DFT results

DFT-PBE run on hexagonal Pd₂Ge (remark: doubtful: it includes the strain energy of another functional's geometry) finished: formation energy = -0.51 eV/atom
DFT-PBE run on (001)-oriented CrGeTe₂ surface (#58), 6.1 Å thick layer finished: mean distance to the nearest neighbour = 2.818 Å, distance between the film's outermost nuclei = 4.103 Å, shortest distance between two atoms = 2.786 Å
HSE06@PBE run on Sb₄S₃Te₃, neutral V(Te) center (6-fold site) in a sheet, 20-atom supercell finished: ionization potential = 5.85 eV
DFT-PBE run on cubic potassium trifluoromanganate, Cu(Mn) center, doped with 14.3% copper (remark: not the ground state; doubtful) finished: calculated widest gap near the Fermi level = 1.257 eV, calculated gap between filled and empty levels = 0.000 eV
DFT-PBE run on MgAlInTiN₄ (#156) finished: calculated band gap = 0.43 eV
DFT-PBE run on (100)-oriented ZrCuSiAs surface (#129), 7.3 Å thick layer finished: density of states within about 0.2 eV of the Fermi level = 0.509 states/eV per atom
DFT-HSE06 run on BaZrPCl, freestanding sheet (remark: doubtful) finished: ionization potential = 3.86 eV
DFT (LDA) run on (112̄0)-oriented PtSeTe surface (#156), 9.8 Å thick layer finished: density of states within about 0.2 eV of the Fermi level = 0.414 states/eV per atom
PET-OMAD-S (machine-learned potential) run on In₂SbGa₆Al₃P₁₂ (#5) finished: formation energy = -0.30 eV/atom
rigid-ion Morse (force field) run on MgZn₃O₄ (#221) finished: highest zone-centre vibration of the computed cell = 669.2 cm⁻¹, energy of mixing from ZnO and MgO in the Fm-3m structure = 2.578 meV/atom
DFT-PBE run on GeSnO4 (Pmn21), neutral O vacancy (next to 3 Ge), 24-atom cell, from the pure elements (remark: doubtful: it includes the strain energy of another functional's geometry) finished: formation energy = 4.24 eV
rev-vdW-DF2 run on alpha-titanous chloride finished: volume = 22.3 Å³/atom [measured: volume = 24.04 Å³/atom (diffraction)]
PBEsol+D3 run on potassium metaantimonate (KSbO₃) (#148), (101̄1)-oriented surface, 18.2 Å thick layer finished: electron affinity = 1.83 eV
PBEsol+U run on TaVNb2O10 (P1) finished: volume = 13.4 Å³/atom
DFT (LDA) run on costibite CoSbS (Pmn21), (010) surface, 9.7 Å film (remark: doubtful) finished: density of states within about 0.2 eV of the Fermi level = 0.316 states/eV per atom
DFT-PBEsol run on (100)-oriented GaAl₄Sb₅ surface (#44), 8.7 Å thick layer finished: electron affinity = 4.20 eV